ordered Hg0.25Zn0.75S0.5Se0.5 (space group P3m1, #156)
functional: AM05+U
computed energy gap: 0.94 eV

BaAuO2 (space group C2/m)
functional: r2SCAN+D4
static dielectric constant ε_0: 15.3

In3P2Sb (space group P3m1)
functional: PBEsol
V/N: 28.3 A^3/atom

LaNiBi (space group F-43m, #216), shear strain of +2.4% between the [001] and [110] directions
functional: r2SCAN
remark: without LO-TO splitting
highest Γ-point phonon frequency: 139 1/cm

SrNiGeN (space group P4/nmm, #129)
functional: r2SCAN
lattice parameter a: 3.787 Å
cell length c: 9.079 Å
calculated density: 5.943 g/cm3
⟨d_NN⟩: 2.143 Å

NbVIr2 (space group P4/mmm, #123)
functional: PBEsol
Debye temperature Θ_D from the average sound velocity: 398.6 K

KSeO4 (space group P-1)
functional: PBEsol
formation energy from the elements: -1.01 eV atom⁻¹

ordered Ta2W0.5Mo0.5Ru (space group Amm2, #38)
functional: HSE06
computed energy gap: 0.00 eV

Mo3Rh (space group Pm-3n, #223)
functional: PBEsol
V/N: 15.0 A^3/atom

Zn2LaSi2 (space group P4/mmm, #123)
functional: WC
remark: without LO-TO splitting
highest Γ-point phonon frequency: 442 1/cm

Ga3Al3Sb5As (space group P3m1, #156)
functional: r2SCAN
remark: without LO-TO splitting
highest Γ-point phonon frequency: 334 1/cm

Ti6LiZn2Sn3 (space group C2/m, #12)
functional: PET-OMat-S (machine-learned potential)
V/N: 17.4 A^3/atom

Ga6NP5 (space group Pmm2)
functional: HSE06
computed minimum direct band gap: 1.077 eV

α-VIr (space group Cmmm, #65), +1.2% [010] uniaxial strain
functional: PBEsol
lowest ω_opt(Γ) (< 0 if imaginary): 120.5 1/cm

TaZrMo2P4 (space group Pmm2, #25)
functional: PBEsol
Debye temperature Θ_D from the average sound velocity: 526.0 K

L10 MnPd (space group P4/mmm, #123), (001) in-plane biaxial strain of +1%
functional: HSE06
average DOS within approximately ±0.4 eV of the Fermi level: 0.247 states/eV per atom
maximum zone-centre vibrational frequency of the computational cell: 205.0 1/cm
largest local spin magnetic moment μ_spin: 4.528 μ_B
strain energy E_s: 1.268 meV per atom
avg. in-plane stress (+ = tension): 1.329 GPa
expt.: unstrained MnPd (CuAuI type, P4/mmm): ordered moment 4.4 μB (for Mn, 298 K, neutron diffraction)

Ga4AlInN4SbP (space group Cm, #8)
functional: HSE06
remark: doubtful: the cell and its end members may not have kept one structure
ΔE_mix vs. Cm Ga4Al2N4SbP and Cm Ga4In2N4SbP: 58.88 meV per atom

Mg2BN2I (space group C2/c)
functional: HSE06
V/N: 16.4 A^3/atom

ordered Hf0.5Zr0.5TiNbN3 (space group Amm2, #38)
functional: r2SCAN
Hf–neighbour distance averaged over the 6 closest atoms: 2.201 Å

SiC (space group P42/mnm)
functional: AK13
computed energy gap: 3.21 eV
expt.: SiC (8-layer polytype, P63mc): band gap 2.8 eV (optical)

Zr5Nb (space group C2/m, #12)
functional: LDA
computed energy gap: 0.00 eV

In2Ga2As3Sb (space group P3m1), -1% biaxial strain in the (0001) plane
functional: LDA
V/N: 25.9 A^3/atom

AlTe (aluminium monotelluride) (space group P63/mmc, #194)
functional: r2SCAN+D3(BJ)
V/N: 24.7 A^3/atom

Al4PtNi (space group P2/m)
functional: EAM (force field)
remark: doubtful: it relaxed to a cell whose proportions differ from the given one's by over 8%
V/N: 14.8 A^3/atom

Cu2CdGeS2Se2 (space group Fmm2), -3.6% biaxial strain in the (001) plane
functional: PBEsol
V/N: 20.4 A^3/atom

CaTiZnGa (space group F-43m, #216)
functional: SCAN+rVV10
magnetization M: 0.34 μB per atom

HfZrMo2 (space group Fm-3m), on the lattice of HfTaMo2
functional: HSE06
remark: doubtful: the average over energy may be far from the value at the Fermi level itself, and can even change the other way
average DOS within approximately ±0.2 eV of the Fermi level: 1.345 states/eV per atom

Ba2NiCu (space group R3m)
functional: rSCAN
remark: doubtful: it includes the strain energy of another functional's geometry
formation energy from the elements: 0.03 eV atom⁻¹

K2BaMo2O8 (space group R-3m, #166)
functional: r2SCAN
electron effective mass m*: 2.60 m0

VIrRh (space group P63/mmc, #194)
functional: LDA
remark: doubtful: it includes the strain energy of another functional's geometry
formation energy from the elements: -0.37 eV atom⁻¹

Ti6CO2 (space group P-31m, #162)
functional: PBEsol
remark: doubtful
electrical resistivity at 300 K: 110.0 μΩ cm

NbNiCo4 (space group F-43m, #216)
functional: PBEsol
B_0: 226 GPa